{"formula": "MnGe2", "sg": "Fmmm, no. 69", "xc": "DFT (PBEsol)", "theoretical density [g/cm3]": 8.250, "average distance from each atom to its closest neighbor [Å]": 2.529, "average distance from Ge to its 10 nearest neighbors [Å]": 2.624}
{"formula": "ordered Pb2CdO2Br1.5Cl0.5", "sg": "P1, no. 1", "xc": "r2SCAN+rVV10", "theoretical density [g/cm3]": 7.335, "average distance from each atom to its closest neighbor [Å]": 2.389, "length of lattice vector a [Å]": 6.471, "b-axis lattice constant [Å]": 7.124, "unit-cell parameter c [Å]": 7.721, "average distance from Cl to its 2 nearest neighbors [Å]": 2.728}
{"formula": "Be2Ge2PSb3", "sg": "C2", "xc": "DFT (r2SCAN)", "theoretical density [g/cm3]": 5.001, "average distance from each atom to its closest neighbor [Å]": 2.330, "length of lattice vector a [Å]": 12.75, "b-axis lattice constant [Å]": 5.712, "unit-cell parameter c [Å]": 5.699, "lattice parameter β (conventional cell) [deg]": 116.5}
{"formula": "Zr4PdPt3Ge4", "sg": "Pm, no. 6", "xc": "DFT (r2SCAN)", "theoretical density [g/cm3]": 10.88, "average distance from each atom to its closest neighbor [Å]": 2.619, "length of lattice vector a [Å]": 6.697, "b-axis lattice constant [Å]": 3.982, "unit-cell parameter c [Å]": 7.705, "lattice parameter β (conventional cell) [deg]": 90.17}
{"formula": "Nb3VW3", "sg": "Cm, no. 8", "xc": "DFT (PBEsol)", "theoretical density [g/cm3]": 13.06, "average distance from each atom to its closest neighbor [Å]": 2.693, "average distance from V to its 8 nearest neighbors [Å]": 2.742, "average distance from Nb to its 8 nearest neighbors [Å]": 2.763}
{"formula": "CaScInO4", "sg": "Cmc21, no. 36", "xc": "hybrid DFT (HSE06)", "theoretical density [g/cm3]": 5.120, "average distance from each atom to its closest neighbor [Å]": 2.129, "length of lattice vector a [Å]": 3.151, "b-axis lattice constant [Å]": 10.39, "unit-cell parameter c [Å]": 10.46, "average distance from Sc to its 6 nearest neighbors [Å]": 2.136}
{"formula": "Y2Ag2ZrTiS8", "sg": "C2/m", "xc": "hybrid DFT (HSE06)", "theoretical density [g/cm3]": 4.089, "average distance from each atom to its closest neighbor [Å]": 2.517, "length of lattice vector a [Å]": 13.15, "b-axis lattice constant [Å]": 7.865, "unit-cell parameter c [Å]": 7.460, "lattice parameter β (conventional cell) [deg]": 123.9}
{"formula": "Hf2TiCu4Si4", "sg": "Immm, no. 71", "xc": "DFT (r2SCAN)", "theoretical density [g/cm3]": 8.194, "average distance from each atom to its closest neighbor [Å]": 2.438, "length of lattice vector a [Å]": 3.890, "b-axis lattice constant [Å]": 6.255, "unit-cell parameter c [Å]": 12.85, "average distance from Hf to its 6 nearest neighbors [Å]": 2.795}
{"formula": "Cs2Rb2K4PdPt3Te8", "sg": "P1, no. 1", "xc": "hybrid DFT (HSE06)", "theoretical density [g/cm3]": 5.410, "average distance from each atom to its closest neighbor [Å]": 3.045, "length of lattice vector a [Å]": 9.043, "b-axis lattice constant [Å]": 9.065, "unit-cell parameter c [Å]": 9.123, "average distance from Pt to its 4 nearest neighbors [Å]": 2.651}
{"formula": "Zr2TiS4Se2", "sg": "Cm, no. 8", "xc": "HSE06+D3", "theoretical density [g/cm3]": 4.161, "average distance from each atom to its closest neighbor [Å]": 2.504, "length of lattice vector a [Å]": 18.76, "b-axis lattice constant [Å]": 3.614, "unit-cell parameter c [Å]": 6.079, "lattice parameter β (conventional cell) [deg]": 90.30}
{"formula": "ordered Zr0.5Ti0.5Fe2Zn20", "sg": "F-43m, no. 216", "xc": "DFT (r2SCAN)", "theoretical density [g/cm3]": 7.708, "average distance from each atom to its closest neighbor [Å]": 2.548, "length of lattice vector a [Å]": 13.69, "average distance from Zr to its 16 nearest neighbors [Å]": 3.020, "average distance from Ti to its 16 nearest neighbors [Å]": 2.982}
{"formula": "Hf5VAg4", "sg": "Cmmm, no. 65", "xc": "DFT (r2SCAN)", "theoretical density [g/cm3]": 11.83, "average distance from each atom to its closest neighbor [Å]": 2.901, "length of lattice vector a [Å]": 4.889, "b-axis lattice constant [Å]": 16.16, "unit-cell parameter c [Å]": 4.886, "average distance from V to its 8 nearest neighbors [Å]": 2.988}
{"formula": "SnTiPtSe6", "sg": "P312, no. 149", "xc": "r2SCAN+D3(BJ)", "theoretical density [g/cm3]": 6.412, "average distance from each atom to its closest neighbor [Å]": 2.550, "length of lattice vector a [Å]": 6.394, "unit-cell parameter c [Å]": 6.112, "average distance from Pt to its 6 nearest neighbors [Å]": 2.525, "average distance from Ti to its 6 nearest neighbors [Å]": 2.584}
{"formula": "ordered RuSi0.75Ge0.25", "sg": "R3, no. 146", "xc": "hybrid DFT (HSE06)", "theoretical density [g/cm3]": 8.857, "average distance from each atom to its closest neighbor [Å]": 2.380, "average distance from Si to its 13 nearest neighbors [Å]": 2.718, "average distance from Ge to its 13 nearest neighbors [Å]": 2.730}
{"formula": "Sr3Ca3As4P2", "sg": "P-62m", "xc": "hybrid DFT (HSE06)", "theoretical density [g/cm3]": 3.700, "average distance from each atom to its closest neighbor [Å]": 2.736, "length of lattice vector a [Å]": 7.992, "unit-cell parameter c [Å]": 6.043, "average distance from Ca to its 6 nearest neighbors [Å]": 3.055, "average distance from Sr to its 6 nearest neighbors [Å]": 3.110}
{"formula": "Rb2MgIBr3", "sg": "C2/m, no. 12", "xc": "hybrid DFT (HSE06)", "theoretical density [g/cm3]": 3.494, "average distance from each atom to its closest neighbor [Å]": 2.912, "average distance from I to its 2 nearest neighbors [Å]": 2.895}
{"formula": "Co2Ge", "sg": "Pnma, no. 62", "xc": "DFT (PBEsol)", "theoretical density [g/cm3]": 9.517, "average distance from each atom to its closest neighbor [Å]": 2.342, "length of lattice vector a [Å]": 4.949, "b-axis lattice constant [Å]": 3.769, "unit-cell parameter c [Å]": 7.129, "average distance from Ge to its 10 nearest neighbors [Å]": 2.439, "experiment": "a = 5.02, b = 3.82, c = 7.26 Å (orthorhombic Co2Si-type, XRD, on the paper's own axes); Co2Ge (hexagonal, P63/mmc): density 8.91 g/cm³ (theoretical)"}
{"formula": "CdHgMgO3", "sg": "Cc, no. 9", "xc": "DFT (r2SCAN)", "theoretical density [g/cm3]": 7.064, "average distance from each atom to its closest neighbor [Å]": 2.050, "length of lattice vector a [Å]": 10.64, "b-axis lattice constant [Å]": 6.141, "unit-cell parameter c [Å]": 5.543, "lattice parameter β (conventional cell) [deg]": 90.02}
{"formula": "RuCo2Ni2RhAl6", "sg": "Pmm2, no. 25", "xc": "DFT (r2SCAN)", "theoretical density [g/cm3]": 6.820, "average distance from each atom to its closest neighbor [Å]": 2.482, "length of lattice vector a [Å]": 2.940, "b-axis lattice constant [Å]": 5.779, "unit-cell parameter c [Å]": 8.614, "average distance from Ni to its 14 nearest neighbors [Å]": 2.680}
{"formula": "AlGa3Bi4S8", "sg": "P-1", "xc": "DFT (PBEsol)", "theoretical density [g/cm3]": 6.251, "average distance from each atom to its closest neighbor [Å]": 2.498, "length of lattice vector a [Å]": 7.022, "b-axis lattice constant [Å]": 7.068, "unit-cell parameter c [Å]": 8.423, "average distance from Al to its 6 nearest neighbors [Å]": 2.410}
{"formula": "BaSnO3", "sg": "Pnma", "xc": "DFT (r2SCAN)", "theoretical density [g/cm3]": 5.520, "average distance from each atom to its closest neighbor [Å]": 2.097, "length of lattice vector a [Å]": 13.72, "b-axis lattice constant [Å]": 4.205, "unit-cell parameter c [Å]": 6.339, "average distance from Sn to its 4 nearest neighbors [Å]": 2.022, "experiment": "BaSnO3 (cubic, Pm-3m): density 7.24 g/cm³ (298 K)"}
{"formula": "TaNb3N5", "sg": "Cm, no. 8", "xc": "DFT (r2SCAN)", "theoretical density [g/cm3]": 8.684, "average distance from each atom to its closest neighbor [Å]": 2.109, "length of lattice vector a [Å]": 9.718, "b-axis lattice constant [Å]": 4.278, "unit-cell parameter c [Å]": 6.877, "lattice parameter β (conventional cell) [deg]": 134.9}
{"formula": "Mg2Zn4S5Te", "sg": "Cm, no. 8", "xc": "DFT (r2SCAN)", "theoretical density [g/cm3]": 3.765, "average distance from each atom to its closest neighbor [Å]": 2.386, "length of lattice vector a [Å]": 20.59, "b-axis lattice constant [Å]": 3.972, "unit-cell parameter c [Å]": 6.837, "lattice parameter β (conventional cell) [deg]": 109.4}
{"formula": "ordered In1.5Ga0.5B2As3Sb", "sg": "P1, no. 1", "xc": "DFT (r2SCAN)", "theoretical density [g/cm3]": 5.718, "average distance from each atom to its closest neighbor [Å]": 2.242, "length of lattice vector a [Å]": 6.698, "b-axis lattice constant [Å]": 7.604, "unit-cell parameter c [Å]": 7.899, "average distance from In to its 4 nearest neighbors [Å]": 2.628}